First-principles data

r2SCAN meta-GGA gives Cs$_{2}$NiXeF$_{6}$ (I4/mmm) (no spin) a calculated bandgap energy of 2.3 eV.

HSE06 hybrid DFT predicts that GaAlO3 (R-3) has a calculated bandgap energy of 6.0 eV. In the lab, GaAlO3 (alloy, R-3c) shows a band gap of 6.45 eV (film, XPS energy-loss onset).

r2SCAN+rVV10 gives GaOBr (gallium oxide bromide) (Pca2$_{1}$) a calculated bandgap energy of 2.5 eV.

r2SCAN+rVV10 gives CuF$_{3}$ (copper trifluoride) (R$\bar{3}$c) a calculated bandgap energy of 1.9 eV.

DFT (PBE) predicts that CrS$_{2}$ (chromium disulfide) (Pa$\bar{3}$) has a calculated bandgap energy of 0.0 eV.

HSE06 hybrid DFT gives Ag3Au2Ga5O10 (R3m) a calculated bandgap energy of 0.8 eV.

HSE06 hybrid DFT gives LiYTe2 (P-3m1) a calculated bandgap energy of 1.8 eV.

HSE06 hybrid DFT gives LiCaAlN$_{2}$ (P2$_{1}$/c) a calculated bandgap energy of 4.0 eV.

an optimally tuned hybrid with spin-orbit coupling predicts that Sr$_{2}$ZnO$_{2}$Cl$_{2}$ (I4/mmm) has a calculated bandgap energy of 4.2 eV. In experiments on it, the band gap is 3.66 eV (powder, 295 K, diffuse reflectance).

r2SCAN meta-GGA predicts that BaLaNiRuO$_{6}$ (R3) has a calculated bandgap energy of 1.4 eV.

HSE06 hybrid DFT gives NaCuMgTe$_{2}$ (R3m) a calculated bandgap energy of 1.8 eV.

r2SCAN+rVV10 gives ordered Ga$_{0.25}$Al$_{0.75}$As (I$\bar{4}$2m) a calculated bandgap energy of 1.8 eV. In experiments on Ga0.25Al0.75As (alloy, F-43m), the band gap is 2.0 eV (300 K, indirect, Schottky barrier photoresponse).